Simulation summary

## rhombohedral Mg1 Se4 Tl2 (R3̄m, rhombohedral)
PET-OMAD-S+D3(BJ) (machine-learned potential) results
remark: without LO-TO splitting
maximum zone-center phonon frequency (no LO-TO splitting): 258 cm-1

## monoclinic ordered ZnTe₀.₂₅Se₀.₇₅ (Cm, monoclinic)
MACE-MPA-0 (machine-learned potential) results
VRH Poisson's ratio: 0.248
longitudinal wave velocity of the polycrystalline aggregate: 2.616 km s⁻¹
transverse elastic wave velocity in the polycrystal: 1.515 km s⁻¹
ΘD (elastic): 163.2 K

## hexagonal Au2 Mg1 Ti1 (P6₃/mmc, hexagonal), keeping the MgScAu₂ lattice
HSE06 hybrid DFT results
theoretical electronic band gap: 0.0 eV

## Mg2CdHgTe4 (P3m1)
r2SCAN meta-GGA results
mh* (harmonic average over directions): 0.240 mₑ

## Y6PO12 (R-3)
HSE12s results
theoretical electronic band gap: 0.0 eV

## tetragonal Ga1 Li1 Se4 Zn2 (I4̄2m, tetragonal)
DFT (PBEsol) results
theoretical smallest direct gap: 1.642 eV

## tetragonal C1 S1 Sc2 (I4̄2d, tetragonal)
DFT (PBEsol) results
mean atomic volume: 17 Å³ per atom

## cubic Hf1 Mg1 Ni2 (Fm3̄m, cubic)
DFT (PBEsol) results
N(E) within ~0.2 eV of EF: 0.658 states/eV per atom
average electron speed at the Fermi level: 5.164 10⁵ m/s
Voigt–Reuss–Hill shear modulus: 57.89 GPa
modulus of elasticity (Hill average): 152.4 GPa
c11: 193.2 GPa
c12: 110.7 GPa

## Sr2MgBN3 (P4/mmm)
r2SCAN meta-GGA results
mh* (harmonic average over directions): 0.891 mₑ

## chalcopyrite CuGaSe2 (I-42d), +1% biaxial strain in the (100) plane, other dimensions held
HISS results
frequency of the lowest Γ-point optical mode (negative values denote imaginary frequencies): 68.79 cm-1

## tetragonal Cu3 Sn1 (I4/mmm, tetragonal)
HSE12 results
theoretical electronic band gap: 0.0 eV
measured: Cu3 Sn1 (Cmcm): band gap 0 eV (metallic, no gap)

## Ba3Bi4O9 (R32)
HSE06 hybrid DFT results
theoretical smallest direct gap: 2.414 eV